Crystal	Space group	System	Method	Remark	Result	observed
YSc$_{2}$Pd$_{3}$	P4/mmm, #123	-1.6% biaxial strain in the (001) plane	TASK	-	density of states within about 0.2 eV of the Fermi level 0.551 states/eV per atom	-
NiAl$_{4}$	I4/m, #87	-1.2% biaxial strain in the (001) plane	OFR2	-	density of states within about 0.2 eV of the Fermi level 0.411 states/eV per atom	-
CuAuAgSn$_{2}$	P3m1, #156	-	HSE06	-	density of states within about 0.2 eV of the Fermi level 0.351 states/eV per atom	-
LuYAsSb	R3m, #160	on the lattice of LaYAsSb	HSE06	-	density of states within about 0.2 eV of the Fermi level 0.070 states/eV per atom	-
Zr$_{4}$AgC$_{2}$Bi	P$\bar{6}$m2, #187	-	LDA	-	density of states within about 0.2 eV of the Fermi level 0.607 states/eV per atom	-
TiMo	P4/nmm, #129	on the lattice of MoW	r²SCAN	-	density of states within about 0.2 eV of the Fermi level 1.347 states/eV per atom; mean Fermi velocity 3.434 10⁵ m/s	-
Mg$_{6}$SnAl	P4/mmm, #123	+1% biaxial strain in the (100) plane	r2SCAN+D3(BJ)	-	density of states within about 0.2 eV of the Fermi level 0.396 states/eV per atom	-
D019 WIr$_{3}$	P6$_{3}$/mmc, #194	+6.75% shear strain between [11-20] and [1-100]	r²SCAN	-	density of states within about 0.2 eV of the Fermi level 0.545 states/eV per atom; energy relative to the unstrained cell 47.04 meV/atom; shear stress 15.11 GPa	-
ordered PbGe$_{0.4}$Sn$_{0.6}$	Imm2, #44	-	WC	-	density of states within about 0.2 eV of the Fermi level 0.219 states/eV per atom	-
Fe$_{2}$MnPd	Fm$\bar{3}$m, #225	at 10 GPa	LDA	-	density of states within about 0.2 eV of the Fermi level 2.244 states/eV per atom; mean Fermi velocity 1.719 10⁵ m/s; spin polarisation near the Fermi level -12.63 %; largest spin moment on one atom 1.965 μB	-
Ta2Ga	I4/mmm	-	HSE06	-	density of states within about 0.2 eV of the Fermi level 0.681 states/eV per atom; mean Fermi velocity 3.670 10⁵ m/s; shear modulus (Hill average) 74.70 GPa; Young's modulus (Hill average) 197.9 GPa; elastic constant C11 242.2 GPa; elastic constant C12 196.6 GPa	-
Nb$_{3}$In	Pm$\bar{3}$n, #223	+1.5% uniaxial strain along [110]	PBEsol	-	density of states within about 0.2 eV of the Fermi level 1.445 states/eV per atom; energy relative to the unstrained cell -1.808 meV/atom; uniaxial stress, positive in tension -0.559 GPa	-
RhAl$_{5}$Ir$_{3}$	Imm2, #44	on the lattice of RhCo5Ir3	r²SCAN	-	density of states within about 0.2 eV of the Fermi level 0.347 states/eV per atom	-
Cu3Au-type TiIr$_{3}$	-	at 2 GPa	HSE06	-	density of states within about 0.2 eV of the Fermi level 0.483 states/eV per atom; mean Fermi velocity 5.769 10⁵ m/s	-
MoN	P6$_{3}$/mmc, #194	-	MS2	-	density of states within about 0.2 eV of the Fermi level 0.356 states/eV per atom	-
ordered MnSi$_{0.5}$Ge$_{0.5}$	P2$_{1}$, #4	-	PBEsol	-	density of states within about 0.2 eV of the Fermi level 0.684 states/eV per atom; spin polarisation near the Fermi level -42.66 %; shear modulus (Hill average) 134.5 GPa; Young's modulus (Hill average) 331.7 GPa; largest spin moment on one atom 1.092 μB; Poisson's ratio (Hill average) 0.233	-
TaFe$_{2}$P$_{2}$	P$\bar{3}$m1, #164	-	PBEsol	-	density of states within about 0.2 eV of the Fermi level 0.967 states/eV per atom	-
Cs2RhBr5	P4/mmm	on the lattice of Cs2RhCl5	SCAN+rVV10	doubtful	density of states within about 0.2 eV of the Fermi level 0.621 states/eV per atom	-
SrCuO$_{2}$	P4/mmm, #123	on the lattice of SrAgO2	LDA	-	density of states within about 0.2 eV of the Fermi level 0.407 states/eV per atom; mean Fermi velocity 3.583 10⁵ m/s	-
Ti$_{2}$GeN	R$\bar{3}$m, #166	-	r²SCAN	-	density of states within about 0.2 eV of the Fermi level 0.614 states/eV per atom; mean Fermi velocity 4.130 10⁵ m/s	-
Nb$_{3}$CrAl$_{2}$C$_{2}$	P3m1, #156	-	r²SCAN	-	density of states within about 0.2 eV of the Fermi level 0.392 states/eV per atom; shear modulus (Hill average) 121.0 GPa; Young's modulus (Hill average) 298.4 GPa; elastic constant C11 332.3 GPa; elastic constant C12 103.8 GPa; elastic constant C13 125.6 GPa	-
ScTa2In3	Cmmm	-	PBEsol	-	density of states within about 0.2 eV of the Fermi level 0.579 states/eV per atom	-
PuSi	Pnma, #62	-	HISS	-	density of states within about 0.2 eV of the Fermi level 0.354 states/eV per atom; spin polarisation near the Fermi level -16.87 %; largest spin moment on one atom 5.026 μB	-
Cd$_{5}$Cu$_{3}$	I4mm, #107	-	r2SCAN+D3(BJ)-ATM	-	density of states within about 0.2 eV of the Fermi level 0.230 states/eV per atom	-
Fe2Pd3Ni3	Pmmm	-	vdW-DF	-	density of states within about 0.2 eV of the Fermi level 0.777 states/eV per atom; spin polarisation near the Fermi level -62.97 %; largest spin moment on one atom 3.117 μB	-
TiCo$_{2}$PtAl$_{2}$	Amm2, #38	on the lattice of TiCo2NiAl2	PBEsol	-	density of states within about 0.2 eV of the Fermi level 0.737 states/eV per atom; spin polarisation near the Fermi level -9.41 %; largest spin moment on one atom 0.200 μB	-
HfFe$_{2}$Al	Fm$\bar{3}$m, #225	-	HISS	-	density of states within about 0.2 eV of the Fermi level 0.429 states/eV per atom; spin polarisation near the Fermi level -99.20 %; largest spin moment on one atom 0.699 μB	-
W3MoSi2	Fmm2	+2% uniaxial strain along [100]	r²SCAN	-	density of states within about 0.2 eV of the Fermi level 0.591 states/eV per atom; energy relative to the unstrained cell 5.872 meV/atom; uniaxial stress, positive in tension 6.378 GPa	-
Pt5NiPdSi2	I-4m2	+1% biaxial strain in the (001) plane, other dimensions held	PBEsol	-	density of states within about 0.2 eV of the Fermi level 0.689 states/eV per atom; energy relative to the unstrained cell 4.319 meV/atom; mean in-plane stress, positive in tension 4.265 GPa	-
Ta4SnC2Te	P-6m2	-	LDA	-	density of states within about 0.2 eV of the Fermi level 0.441 states/eV per atom	-
Co	Fm$\bar{3}$m, #225	-	HSE06	-	density of states within about 0.2 eV of the Fermi level 0.393 states/eV per atom; spin polarisation near the Fermi level -52.17 %; largest spin moment on one atom 1.838 μB	Co (cubic close-packed (fcc), nanocrystalline, Fm-3m): ordered moment = 1.8 μB (film, 21.6 nm, for Co, 300 K, SQUID magnetometry)
Hf$_{2}$Zr$_{3}$N$_{4}$	P$\bar{3}$m1, #164	-	rVV10	doubtful	density of states within about 0.2 eV of the Fermi level 0.436 states/eV per atom	-